* intermetallic Pd₂CuAl (I4/mmm), Fe_Pd center, dopant: Fe, 10%: DFT-r2SCAN density of states within about 0.4 eV of the Fermi level 0.334 states/eV per atom, spin polarisation near the Fermi level -24.11 %, net spin moment of the cell 2.334 μB, largest spin moment on one atom 2.691 μB
* cadmium tin phosphide (P4̄m2): DFT-PBEsol computed band gap 0.00 eV; vs observed: CdSnP2 (chalcopyrite, I-42d): band gap 1.17 eV (298 K, direct)
* InGaSb₂ (indium gallium antimonide) (Pmc2₁), (110) slab, 11.6 Å thick: HISS ionization energy 5.07 eV
* ErAu2In (Fm-3m): PBEsol+SOC density of states within about 0.2 eV of the Fermi level 1.980 states/eV per atom, largest spin moment on one atom 2.361 μB, largest orbital moment on one atom, in size 3.386 μB
* TaRhSi (tantalum rhodium silicide) (Pnma), Ag_Rh center, dopant: Ag, 12.5%: DFT-r2SCAN lattice constant a 6.401 Å, lattice constant b 3.743 Å, lattice constant c 7.342 Å, mean distance from the doped site to its 4 nearest neighbours 2.486 Å, change in volume per atom 0.947 %
* chalcopyrite copper indium sulfide, Ir_Cu center, site fraction 1/8: OFR2 (remark: doubtful: the moment doesn't fit the electron count, so bands are partly filled on this k-mesh) net spin moment of the cell 1.083 μB, largest spin moment on one atom 0.539 μB
* Pd₅AuAs (palladium gold arsenide) (P4/mmm): DFT-r2SCAN density of states within about 0.4 eV of the Fermi level 0.490 states/eV per atom
* intermetallic IrPd₂Sn₄, film with its surfaces parallel to the (101̄1) planes, ca. 11 Å thick, in the ordered crystal's own setting: DFT (LDA) work function 4.52 eV
* AgNCO (Cmcm), N_C⁰ center, 32-site supercell: rev-vdW-DF2 computed widest gap near the Fermi level 1.988 eV, computed gap between filled and empty levels 0.000 eV; vs observed: undoped AgNCO (Cmcm): optical gap 4.0 eV (optical)
* (100) GaMoO₄F surface (P4/nmm), 16.9 Å thick: DFT-r2SCAN (remark: doubtful: it includes the strain energy of another functional's geometry) surface energy 0.50 J/m2
* CaMg6In4 (P-6m2), neutral In vacancy (6-fold site), 33-atom cell, from the pure elements: r²SCAN+SOC (remark: doubtful: it includes the strain energy of another functional's geometry) formation energy 0.99 eV
* yttrium niobate (I4₁/amd): SevenNet-0 (machine-learned potential) bulk modulus 121 GPa
* Cs₂Sr₂PAs (P4mm): HISS computed widest gap near the Fermi level 1.977 eV, computed gap between filled and empty levels 1.977 eV
* Nb2Si25C27 (I-4m2), middle pair: DFT-r2SCAN (remark: doubtful: the moment doesn't fit the electron count, so bands are partly filled on this k-mesh) net spin moment of the cell 0.666 μB, largest spin moment on one atom 0.159 μB
* LiNi₂IO₆ (R3), Va_I⁰ center, 40-site supercell: LDA+U (remark: doubtful) largest spin moment on one atom 1.763 μB
* (100) intermetallic Ag₂In₃ surface (P4/mbm), 7.5 Å thick: DFT-PBEsol (remark: doubtful) density of states within about 0.2 eV of the Fermi level 0.413 states/eV per atom
* intermetallic Fe₅PtPdNi₃ (P4mm): PET-OMat-S (machine-learned potential) bulk modulus 139 GPa
* intermetallic IrRh₆Co₇ (P3m1), Ru_Co center (site 4 of 7), dopant: Ru, 14.3%: DFT (LDA) density of states within about 0.4 eV of the Fermi level 1.342 states/eV per atom, spin polarisation near the Fermi level 2.37 %, net spin moment of the cell 8.741 μB, largest spin moment on one atom 1.537 μB
* B11 TiAu, Mg_Au center, site fraction 1/16: r²SCAN+SOC density of states within about 0.4 eV of the Fermi level 0.531 states/eV per atom
* Sc₃TaNb₂C₆ (scandium tantalum niobium carbide) (C2/m): HISS density of states within about 0.4 eV of the Fermi level 0.092 states/eV per atom
* chalcopyrite zinc germanium arsenide (I4̄2d), Ni_Ge center, site fraction 1/8: SevenNet-l3i5 (machine-learned potential) substitution energy 0.75 eV
* CdSbI (P2₁/m), 2D sheet, 2 layers thick: r²SCAN+D3(BJ) electron affinity 4.69 eV
* BaSr2Ti3O9 (P4/mmm), neutral O vacancy (site 4 of 4), 30-atom cell, from the pure elements: MACE-MPA-0+D3(BJ) (machine-learned potential) (remark: doubtful: the cell's symmetry or starting geometry may have kept it from a lower structure) formation energy 5.33 eV
* intermetallic Zr₂PdAl₃ (R3̄m), Y_Zr center, site fraction 1/8: DFT-PBEsol density of states within about 0.4 eV of the Fermi level 0.857 states/eV per atom